Simulation summary

Ni3Al5 in C2/m was studied in PET-OMat-S (machine-learned potential), where its shear modulus (Hill average) equals 36.03 GPa, its Young's modulus (Hill average) equals 97.53 GPa, its Poisson's ratio (Hill average) equals 0.354, its longitudinal speed of sound in a polycrystal equals 5.728 km/s, its transverse speed of sound in a polycrystal equals 2.726 km/s and its elastic Debye temperature equals 385.2 K.
SrMnF6 in P312 (keeping the CaMnF6 lattice) was studied in DD-RSH-CAM, where its magnetic moment equals 0.4 μB per atom.
Mn2FeZnC in P4/mmm was studied in PET-OMat-S (machine-learned potential), where its volume equals 11 Å³ per atom.
Within GGA-PBEsol, Ag4Cu5 in I4/mmm is found to have a density of states within about 0.2 eV of the Fermi level of 0.313 states/eV per atom.
Hg2Mn2STe3 in Pmmm was studied in PBEsol+SOC, where its density of states within about 0.2 eV of the Fermi level equals 0.381 states/eV per atom, its largest spin moment on one atom equals 4.327 μB and its largest orbital moment on one atom, in size equals 0.018 μB.
Pt2Ni3TiAl6 in Amm2 was studied in MS-B86bl, where its density of states within about 0.4 eV of the Fermi level equals 0.450 states/eV per atom.
Within r²SCAN, SrAg4 in I4/mmm is found to have a volume of 23 Å³ per atom.
C8H5ClN4 in P-1 (at 4.5 GPa) was studied in PBEsol+D3(BJ), where its electron effective mass equals 1.15 electron masses.
TiMo2SiN2 in P4mm was studied in HSE (remark: doubtful: it includes the strain energy of another functional's geometry), where its formation energy equals -0.2 eV per atom.
VFe4AlSi2 in R3m (-2.4% uniaxial strain along [0001], other dimensions held) was studied in GGA-PBEsol, where its calculated band gap equals 0.0 eV.
Within PET-MAD-S 1.6 (machine-learned potential), V2Ir3Zn in P4/mmm is found to have a formation energy of -0.5 eV per atom.
TiPdZn6 in C2/m was studied in PET-OMAD-S (machine-learned potential), where its volume equals 14 Å³ per atom.
Measurements on PdGe (Pnma) find a volume of 15.75 Å³/atom (diffraction). PdGe in P63/mmc was studied in optB88-vdW, where its volume equals 18 Å³ per atom.
Within GGA-PBEsol, MnPtNi2 in P4/mmm is found to have a formation energy of -0.2 eV per atom.
Sc6Sn2S in P-3m1 was studied in GGA-PBEsol, where its volume equals 21 Å³ per atom.
Mo3Co4Ni5 in P4/mmm (under uniaxial strain of -2.25% in the [110] direction) was studied in r²SCAN, where its mean transverse strain equals 0.717 %.